r2SCAN meta-GGA run on HgZn3Te4 (Pmn21), Ga substituting for Hg, 1 in 4 (remark: doubtful: the k-mesh, or the interpolation on it, may be too coarse) finished: mean distance from the doped site to its 4 nearest neighbours = 2.781 Å
rev-vdW-DF2 run on intermetallic Ag₃CuIn₃ (P6₃/mmc) (remark: doubtful) finished: density of states within about 0.4 eV of the Fermi level = 0.327 states/eV per atom
PET-OMat-S (machine-learned potential) run on Rh3NiAl6 (P3m1) finished: volume = 15.2 Å³ per atom
HSE12 run on MnPd3Al4 (P4/mmm), (110) surface, 6.3 Å film finished: theoretical band gap = 0.00 eV
HSE06 hybrid DFT run on Y3C2 (R-3m), (11-20) surface, 3.6 Å film (remark: doubtful: it includes the strain energy of another functional's geometry) finished: surface energy = 1.19 J/m²
HSE06 hybrid DFT run on GaTaO4 (Pnc2) finished: theoretical widest gap near the Fermi level = 5.120 eV, theoretical gap between filled and empty levels = 5.120 eV [measured: GaTaO4 (P2/c): band gap 4.61 eV (powder, diffuse reflectance)]
r2SCAN+D3(BJ) run on Ti₈C₃P₂N₃ (P-3m1) finished: density of states within about 0.4 eV of the Fermi level = 0.310 states/eV per atom
r2SCAN+SOC run on intermetallic Ti₂MoAu (Fm-3m), (110) facet, 8.9 Å film (remark: doubtful: it includes the strain energy of another functional's geometry) finished: surface energy = 2.12 J/m²
HSE06 hybrid DFT run on MoPt2Si3 (Pmc21), V substituting for Mo, 1 in 4 finished: density of states within about 0.4 eV of the Fermi level = 0.146 states/eV per atom
r2SCAN+D3(BJ)-ATM run on lanthanum copper oxide La₃CuO₆ (P2/m), (110) facet, 9.5 Å film finished: electron affinity = 4.29 eV
BEEF-vdW run on niobium copper silicide Nb₅Cu₄Si₄ (I4/m) finished: density of states within about 0.4 eV of the Fermi level = 0.344 states/eV per atom
optB86b-vdW run on intermetallic Pd₃Ag₂Sn (Cmmm) (remark: doubtful: it includes the strain energy of another functional's geometry) finished: formation energy = -0.29 eV per atom
DFT (PBEsol) run on lithium niobium oxide LiNbO₂ (R3m), (11-20) facet, 5.8 Å film finished: electron affinity = 3.00 eV
r2SCAN meta-GGA run on TiMnO4 (P2/c), (001) surface, 7.3 Å film (remark: not the ground state) finished: net magnetic moment = 0.50 μB per atom
r2SCAN meta-GGA run on intermetallic W₂MoAl₈ (C2/m), indium at the aluminum position (InAl) (next to 7 Al and 5 W), 1 in 24 (remark: doubtful: the average over energy may be far from the value at the Fermi level itself, and can even change the other way) finished: density of states within about 0.4 eV of the Fermi level = 0.182 states/eV per atom
PET-OMAD-S (machine-learned potential) run on intermetallic Ca₂MgAu₃Al₄ (C222), gallium at the aluminum position (GaAl) (site 1 of 3), 1 in 12 finished: substitution energy = 0.23 eV
r2SCAN meta-GGA run on intermetallic RuCu₄Al₅ (Cm), neutral copper vacancy defect (VCu) (next to 6 Al, 3 Cu and 1 Ru), 30-atom cell, from the pure elements finished: formation energy = 1.52 eV
r2SCAN meta-GGA run on vanadium tin selenide VSnSe₄, sulfur at the selenium position (S_Se) (next to 2 Sn and 1 V) in a sheet, 6.25% S finished: density of states within about 0.4 eV of the Fermi level = 0.375 states/eV per atom, spin polarisation near the Fermi level = 54.09 %, net spin moment of the cell = 4.516 μB, largest spin moment on one atom = 1.389 μB
BLYP run on CuMoO4-III (P-1) (remark: not the ground state) finished: net magnetic moment = 0.17 μB per atom
DFT (PBEsol) run on zirconium vanadium sulfide ZrVS₄ (Pc), bromine at the sulfur position (Br_S) (site 3 of 4), 1 in 16 finished: density of states within about 0.4 eV of the Fermi level = 0.300 states/eV per atom, spin polarisation near the Fermi level = 80.40 %, net spin moment of the cell = 5 μB, largest spin moment on one atom = 1.299 μB
r2SCAN meta-GGA run on calcium silver germanide CaAg₂Ge₂ (I4/mmm), (100) facet, 8.6 Å film (remark: doubtful) finished: density of states within about 0.2 eV of the Fermi level = 0.409 states/eV per atom
PET-MAD-S 1.6 (machine-learned potential) run on Ba3Ge4 (Immm), (010) surface, 7.5 Å film finished: surface energy = 0.90 J/m²
r2SCAN+SOC run on MgTiIrPt (I-4m2), (100) surface, 6.2 Å film (remark: doubtful: it includes the strain energy of another functional's geometry) finished: surface energy = 2.10 J/m²
PBE0 run on cryolite-type Na₃NiF₆ finished: theoretical widest gap near the Fermi level = 4.069 eV, theoretical gap between filled and empty levels = 4.069 eV, largest spin moment on one atom = 0.864 μB
r2SCAN meta-GGA run on intermetallic CaPtAl (P-62m), (10-10) facet, 5.9 Å film (remark: doubtful) finished: work function = 2.79 eV
DFT (PBEsol) run on BaP2O4H4 (Ccce), neutral Cu interstitial, 44-atom cell finished: net spin moment of the cell = 1 μB, largest spin moment on one atom = 0.664 μB
r2SCAN meta-GGA run on MgCd6Se6Te (R3m) finished: lattice constant a = 4.368 Å, lattice constant c = 74.83 Å
r2SCAN meta-GGA run on intermetallic Ru₃GaAl₂ (Cmmm), neutral ruthenium vacancy defect (VRu) (next to 6 Al and 2 Ga), 24-atom cell finished: density of states within about 0.4 eV of the Fermi level = 0.714 states/eV per atom
r2SCAN meta-GGA run on intermetallic NbCu₂ (P6/mmm), (11-20) facet, 4.2 Å film finished: mean distance to the nearest neighbour = 2.580 Å, distance between the film's outermost nuclei = 2.541 Å, shortest distance between two atoms = 2.580 Å
HSE06 hybrid DFT run on calcium tin bromide CaSn₂Br₆ (C2/m), sheet, 1 layer finished: theoretical band gap = 3.45 eV
DFT (PBEsol) run on zirconium hafnium oxide Zr₃HfO₈ (Pmm2), neutral oxygen vacancy defect (VO) (site 1 of 6), 24-atom cell, from the pure elements (remark: doubtful) finished: formation energy = 6.21 eV
rVV10 run on CrTeBr (P-1) finished: volume = 26.9 Å³ per atom